First-principles data

Formula & Space group & System & Functional & Remark & Result & lab value \\
\hline
ZrTiSn2S8 & - & two-dimensional structure & HSEsol & - & calculated band-gap energy 1.62 eV & - \\
HfNbV2O8 & C2/m & - & GGA-PBE & - & calculated band-gap energy 0.00 eV & - \\
WMo3S6Se2 & Pm & -0.5% uniaxial strain along [010] & GLLB-SC & - & reciprocal of the direction-averaged inverse hole effective mass 0.800 m0 & - \\
Ba2Hf7S16 & R-3 & - & LDA & doubtful: it includes the strain energy of another functional's geometry & formation enthalpy -1.77 eV atom⁻¹ & - \\
Ga2AlB3Sb6 & P3m1 & - & PBE+D3(BJ) & - & DOS within ~0.4 eV of EF 0.403 states/eV per atom & - \\
NbSnS2Se2 & P-6m2 & at 6 GPa & LDA & - & N(EF) 0.430 states/eV per atom & - \\
Mg3H4O5 & P-3m1 & -2% uniaxial strain along [1-100] & PBE0@PBE & - & calculated min. direct gap 6.819 eV & - \\
ThCr2Si2-type BaCo2As2 & I4/mmm & - & GGA-PBE & - & formation enthalpy -0.58 eV atom⁻¹ & - \\
Mg3Bi2 & Pn-3m & - & GGA-PBEsol & - & volume 30.9 Å3/atom & - \\
Al4PAs3 & Pm & - & TPSS & - & volume 22.6 Å3/atom & - \\
C54 TiSi2 & Fddd & +2% biaxial strain in the (001) plane & LDA & doubtful & strain-induced change in total energy 10.78 meV/atom & - \\
In6PAs3Sb2 & P3m1 & - & revPBE & - & DOS within ~0.4 eV of EF 0.471 states/eV per atom & - \\
manganese phosphorus trisulfide (MnPS3) & C2/m & -1.6% biaxial strain in the (001) plane & rev-vdW-DF2 & - & longest P–X distance (X = first-shell neighbor) 2.218 Å; strain along the (001) plane normal 0.662 % & - \\
Mo2SSe2Te & P3m1 & - & MACE-MPA-0+D3(BJ) (machine-learned potential) & without LO-TO splitting & top zone-centre optical mode 413 1/cm & - \\
AgScNb2O7 & I-4m2 & at 2.5 GPa & PET-MAD-S 1.6+D3(BJ) (machine-learned potential) & - & volume 13.5 Å3/atom & - \\
ScInGa2O6 & R3 & +0.75% biaxial strain in the (0001) plane & SevenNet-0+D3(BJ) (machine-learned potential) & - & volume 11.2 Å3/atom & - \\
Al5P3Sb2 & R3m & - & WC & - & volume 24.1 Å3/atom & - \\
cupric oxide (CuO) & P6_3mc & - & LDA & - & elastic Debye temperature θD 290.1 K & CuO (C2/c): Debye temperature = 390 K (calorimetric, low-temperature heat capacity) \\
Pb2TiSnO6 & P4mm & - & HSE03 & - & calculated min. direct gap 3.082 eV & - \\
Ba2PbSnO6 & Fm-3m & - & GGA-PBEsol & - & lowest optical phonon frequency at Γ (imaginary shown as negative) -130.2 1/cm & - \\
Cd4S2SeTe & I-4m2 & - & MACE-MPA-0 (machine-learned potential) & - & formation enthalpy -0.42 eV atom⁻¹ & - \\
indium monosulfide (InS) & - & two-dimensional structure, -1.6% uniaxial strain in its plane, at right angles to a shortest lattice vector & PBEsol+D3(BJ) & doubtful & reciprocal of the direction-averaged inverse hole effective mass 3.487 m0 & - \\
Sr2ScBiO6 & P4/mmm & - & GGA-PBE & - & volume 14.8 Å3/atom & - \\
Ba3SrNb2O9 & P-3m1 & -2% uniaxial strain along [0001] & GGA-PBEsol & - & mean lateral strain ε_lat 0.513 % & - \\